Simulation summary

A sheet of ordered In0.5Ga0.5Te was studied in PBE+D3 (remark: doubtful), where its IP equals 5.41 eV.

La2Al2I (P63/mmc) was studied in r2SCAN+rVV10, where its calculated VBM–CBM gap equals 0.00 eV.

Within DFT (PBEsol), rock-salt zirconium mononitride (Fm-3m, cubic) (under biaxial strain of +2.4% in the (001) plane) is found to have a lowest zone-center optical phonon frequency (negative if imaginary) of 435.1 cm^-1.

Within DFT (PBEsol), Ti2PtAg (P4/mmm, tetragonal) is found to have a near-Fermi-level density of states (DOS, window half-width ≈ 0.2 eV) of 1.230 states/eV per atom.

Sr6GaP5 (P6_3/mcm, hexagonal) was studied in PET-OMAD-S (machine-learned potential) (remark: without LO-TO splitting), where its highest Γ-point phonon frequency equals 373 cm^-1.

Ti2RuCu (P4mm) was studied in PET-OMat-S (machine-learned potential), where its bulk modulus B0 equals 152 GPa.

Within PET-MAD-S 1.6 (machine-learned potential), SrBi3 (Pm-3m) (on the lattice of CaBi3) is found to have an aggregate compressional wave velocity VP of 2.725 km/s, an isotropic aggregate VS of 1.106 km/s and a θD from elastic constants of 119.2 K.

Pb2HfNbO6 (P4/mmm, tetragonal) (under biaxial strain of +2.25% in the (100) plane) was studied in DFT (PBEsol), where its length of lattice vector c equals 8.329 angstrom, its volumetric mass density equals 9.300 g/cm^3, its nearest-neighbor distance averaged over all atoms equals 2.207 angstrom, its smallest first-neighbour distance of hafnium equals 2.011 angstrom, its longest Hf bond length in the first coordination shell equals 2.123 angstrom and its strain perpendicular to the (100) plane equals -1.273 %.

A sheet of Sn2GeMgO4 (uniaxially strained by +1.6% along a shortest lattice vector) was studied in HSE06@PBE, where its calculated VBM–CBM gap equals 3.29 eV.

bcc lithium metal (initial structure: BCC) was studied in MEAM (force field), where its volume per atom equals 22.0 Å³/atom. Measurements on it find a volume of 21.61 Å³/atom (293 K, diffraction).

ordered W0.5Mo0.5O3 (P42_12, tetragonal) was studied in HSE06 hybrid DFT, where its calculated Eg^dir equals 1.618 eV.

LiCdNiF6 (P-31c) was studied in PBE+U, where its calculated band gap on the k-point mesh, which may exceed the true gap (0 if below 0.1 eV) equals 2.32 eV.

α-iron was studied in DFT (PBE), where its total magnetic moment per atom equals 2.17 μB/atom. Experimentally, it has a saturation moment per atom of 2.221 μB (extrapolated to 0 K).

Within DFT (PBEsol), In2GaSb3 (Imm2, orthorhombic) is found to have a volume per atom of 32.5 Å³/atom.

Within DFT (PBE), TaNbN2 (P-6m2) (+4.5% uniaxial strain along [11-20], other dimensions held) is found to have a near-Fermi-level density of states (DOS, window half-width ≈ 0.2 eV) of 0.077 states/eV per atom, an elastic strain energy of 37.27 meV/atom and a tension-positive uniaxial stress of 23.20 GPa.

Within DFT (PBE), Pd8In3Bi (P-6m2, hexagonal) (in the Ni8In3Bi lattice) is found to have a calculated VBM–CBM gap of 0.00 eV.

Within DFT (PBE), BiSbSe3 (Cc) is found to have a me* of 0.24 m0.

AuPdSn2 (P-3m1, trigonal) was studied in r2SCAN meta-GGA (remark: doubtful: it includes the strain energy of another functional's geometry), where its E_form equals -0.35 eV/atom.

Within DFT (PBEsol), BaSrBi (I4/mmm, tetragonal) (under biaxial strain of +2% in the (001) plane) is found to have a strain perpendicular to the (001) plane of -0.936 %.

Hf2NbN3 (P-3m1, trigonal) was studied in DFT (PBE), where its volume per atom equals 11.4 Å³/atom.

Within rev-vdW-DF2, ordered WSe1.25Te0.75 (Cm, monoclinic) (under biaxial strain of +2.4% in the (100) plane, other dimensions fixed) is found to have an orientationally averaged effective hole mass (harmonic average) of 0.828 m0.

CaZn2P2 (P-3m1, trigonal) (under biaxial strain of +2% in the (0001) plane, other dimensions fixed) was studied in DFT (PBEsol), where its calculated VBM–CBM gap equals 0.68 eV.

Within DFT (PBE), ordered Zn0.5Cd0.5Se (P3m1, trigonal) is found to have a volumetric mass density of 5.230 g/cm^3, a nearest-neighbor distance averaged over all atoms of 2.538 angstrom, a lattice constant a of 4.207 angstrom, a length of lattice vector c of 6.954 angstrom and a mean bond length between the Zn site and its 4 nearest neighbours of 2.529 angstrom.

ordered AlP0.5Sb0.5 (R3m, rhombohedral) (under biaxial strain of +1% in the (0001) plane) was studied in HSE06@PBE, where its calculated VBM–CBM gap equals 0.99 eV.